First-principles data

## orthorhombic MnFe₄ (Fmmm)
HSEsol results
electronic density of states near the Fermi level (within about 0.2 eV): 0.519 states/eV per atom
spin polarisation in the vicinity of the Fermi level: -47.08 %
max. atomic spin moment m_s: 2.875 μ_B

## ZnGePAs (Cc), (010) surface, 7.8 Å film
WC results
theoretical direct gap E_g,dir: 0.996 eV

## CoNi3Cu2Al6 (Amm2), Ga substituting for Al (next to 6 Al, 2 Cu and 6 Ni), 1 in 12
r²SCAN results
lattice parameter along the a axis: 2.859 Å
cell parameter along the b axis: 5.854 Å
length of lattice vector c: 17.24 Å
average distance from the dopant site to its 14 nearest neighbors: 2.671 Å
relative variation of the volume per atom: 0.094 %

## VPd₃, (111)-oriented slab, ~11 Å thick
GGA-PBEsol results
electronic density of states near the Fermi level (within about 0.2 eV): 1.070 states/eV per atom
spin polarisation in the vicinity of the Fermi level: 64.28 %
max. atomic spin moment m_s: 1.567 μ_B

## triclinic Cd₄Hg₃S₆Se (P1), antimony-on-sulfur substitution (SbS) (site 6 of 6), 1/12 substitution
GGA-PBEsol results
remark: doubtful
total spin magnetic moment of the cell: 0.186 μ_B
max. atomic spin moment m_s: 0.038 μ_B

## trigonal Ni₇Cu₂ (P3̄1m), (112̄0) surface, thickness t = 6.4 Å
GGA-PBEsol results
surface energy γ: 2.52 J m⁻²

## tetragonal Hf₄ZrCu (P4/mmm)
MACE-MPA-0 (machine-learned potential) results
polycrystalline shear modulus in the Voigt-Reuss-Hill approximation: 42.73 GPa
E_Hill: 112.8 GPa
c11: 173.9 GPa
c12: 55.60 GPa
c13: 89.18 GPa
c33: 126.6 GPa

## VRu2Ga (Fm-3m), Mn substituting for Ru, 1 in 16
GGA-PBEsol results
substitutional energy: 0.54 eV

## monoclinic disodium hexatitanate (C2/m), neutral titanium-on-sodium antisite (TiNa), 42 atoms per supercell, pure elements as reference
SevenNet-0 (machine-learned potential) results
defect formation energy: 1.38 eV

## SrFe2NAs (Cmcm)
GGA-PBEsol results
electronic density of states near the Fermi level (within about 0.2 eV): 0.669 states/eV per atom
polycrystalline shear modulus in the Voigt-Reuss-Hill approximation: 84.48 GPa
E_Hill: 212.8 GPa
Poisson's ratio ν_H in the Hill approximation: 0.259
polycrystalline longitudinal sound velocity: 6.121 km/s
polycrystalline shear wave velocity: 3.489 km/s

## Ca2RuRhO6 (C2/m), (110) surface, 8.9 Å film
GGA-PBEsol results
remark: doubtful
WF: 4.76 eV

## orthorhombic Pd₂B (Pnnm), (001) surface, thickness t = 4.7 Å
LDA results
WF: 5.03 eV

## β-GaS (P63/mmc), Na substituting for Ga, 1 in 16
evGW0@PBEsol results
theoretical largest energy gap near the Fermi level: 1.163 eV
theoretical energy separation between the highest filled and lowest empty states: 1.163 eV
experiment: undoped GaS (beta polytype, hexagonal, P63/mmc): band gap 2.53 eV (300 K, photomodulated reflectance)

## tetragonal HfTiCrIr (I4/mmm)
r²SCAN results
remark: doubtful
Poisson's ratio ν_H in the Hill approximation: 0.288
polycrystalline longitudinal sound velocity: 4.784 km/s
polycrystalline shear wave velocity: 2.610 km/s
θ_D^el: 345.5 K

## tetragonal LuSi₂NbO₈ (I4̄)
EV93 results
theoretical largest energy gap near the Fermi level: 2.799 eV
theoretical energy separation between the highest filled and lowest empty states: 2.799 eV

## tetragonal Rh₄Zn₃Sb (I4/mmm)
HSE06 results
theoretical bandgap: 0.00 eV